Simulation summary

Compound  Space group  System  Theory  Remark  E_f [eV/atom]  lab value
GaInPbO4  Imma, orthorhombic  -  HSE06  -  -1.52  -
ZnMgGeSi2O8  Cm, monoclinic  -  SevenNet-l3i5 (machine-learned potential)  -  -2.20  -
BaNiSb  P213  -  MACE-MPA-0 (machine-learned potential)  -  -0.63  -
Ti4MnBi2  I4/mcm  -  PBEsol  -  -0.33  -
Bi2Sb4S3Te6  Cm, monoclinic  -  rVV10  -  -0.21  -
Co4Nb4Si3Ge  P-43m, cubic  -  r2SCAN  -  -0.61  -
WCo8  I4/mmm  -  MACE-MPA-0 (machine-learned potential)  -  0.04  -
Ni3Nb  R-3m, rhombohedral  -  HSE06  doubtful: it includes the strain energy of another functional's geometry  -0.18  Ni3Nb (Pmmn): formation enthalpy = -130 kJ/mol (give or take 0.049, by calorimetry)
Al4In2N3P3  Cm, monoclinic  -  PBEsol  -  -0.33  -
MgCd3Sc6Ag2  I4mm  -  PBEsol  -  -0.27  -
VMo2Se5Te  Cm, monoclinic  sheet, 1L  HSE06+D3(BJ)  doubtful: it includes the strain energy of another functional's geometry  -0.51  -
VNbO4  Cmcm, orthorhombic  -  TPSS  doubtful: it includes the strain energy of another functional's geometry  -2.41  -
Sn3Ge2  Imma  -  SOGGA  -  0.06  -
Nb2Mo3Si10  Fmmm  -  TM  doubtful: it includes the strain energy of another functional's geometry  -0.66  -
Hf5C4N  I4/m, tetragonal  -  HSE06  doubtful: it includes the strain energy of another functional's geometry  -1.27  -
ordered Sn0.25Ge1.75Te  Cm, monoclinic  -  r2SCAN+rVV10  -  0.02  -
scandium digermanide (ScGe2)  Cmcm, orthorhombic  -  BEEF-vdW  doubtful: it includes the strain energy of another functional's geometry  -0.51  -
AgCuY2Se4  Pm, monoclinic  -  PET-OMat-S (machine-learned potential)  -  -1.22  -
Ga3Zn7  P-1, triclinic  -  OFR2  doubtful: it includes the strain energy of another functional's geometry  0.06  -
RhCoTi  P2/c, monoclinic  -  MACE-MPA-0 (machine-learned potential)  -  -0.48  -
Pb3SnSe4  C2/m, monoclinic  -  rVV10  -  -0.36  -
Hf2S3Se  P21/m  sheet, 1 layer  PET-OMat-S (machine-learned potential)  doubtful: it includes the strain energy of another functional's geometry  -1.53  -
V6PdPtSi3Ge  Pm, monoclinic  -  HSE06  doubtful: it includes the strain energy of another functional's geometry  -0.50  -
Cu2BeCl4  I-42m, tetragonal  -  PBEsol  -  -0.88  -
Y2PdGe2  P4/mbm  -  BLYP  doubtful: it includes the strain energy of another functional's geometry  -0.80  -
Rh20CrV3  Fmm2, orthorhombic  -  r2SCAN+rVV10  -  -0.20  -
B3PAsSb  Cm, monoclinic  -  PBEsol  -  0.03  -
ordered K0.5Na2.5P  P-6m2, hexagonal  -  SevenNet-0 (machine-learned potential)  -  -0.26  -
Mo3TeSSe4  Cm, monoclinic  -  TPSS  doubtful: it includes the strain energy of another functional's geometry  -0.63  -
CoCaBaN2  C2/m, monoclinic  -  LDA  doubtful: it includes the strain energy of another functional's geometry  -1.01  -
MgCa2Se3  Immm, orthorhombic  -  r2SCAN  -  -2.01  -
Co6FeHf2  C2/m, monoclinic  -  OFR2  doubtful: it includes the strain energy of another functional's geometry  -0.24  -